First-principles data

| Formula | Space group | experiment | Functional | Bulk modulus [GPa] |
|---|---|---|---|---|
| Y2Fe3CoB4 | No. 21 | - | MACE-MPA-0 (machine-learned potential) | 143 |
| ordered Bi2S1.5Te1.5 | No. 12 | - | PET-MAD-S 1.6+D3(BJ) (machine-learned potential) | 32 |
| ordered SrAl0.25Ga0.75SiH | No. 156 | - | PET-OMat-S (machine-learned potential) | 51 |
| BiSbSe2Te | R3m | BiSbSe2Te (alloy, R-3m): bulk modulus 46.5 GPa (high-pressure X-ray diffraction) | rVV10 | 38 |
| rocksalt GeC | No. 225 | - | DFT (PBE) | 176 |
| ordered Sn0.375Si0.625 | No. 6 | - | DFT (PBE) | 59 |
| CaZn3Cu2 | No. 191 | - | PET-MAD-S 1.6 (machine-learned potential) | 76 |
| Mn3ZnS4 | No. 221 | - | DFT-LDA | 94 |